Simulation summary

In experiments on LaB6 (Pm-3m), the volume is 10.26 Å³/atom (diffraction). We ran PET-OMat-S (machine-learned potential) on cubic LaB6 (lanthanum hexaboride) in Pm-3m and found that its volume is 10 Å³ per atom.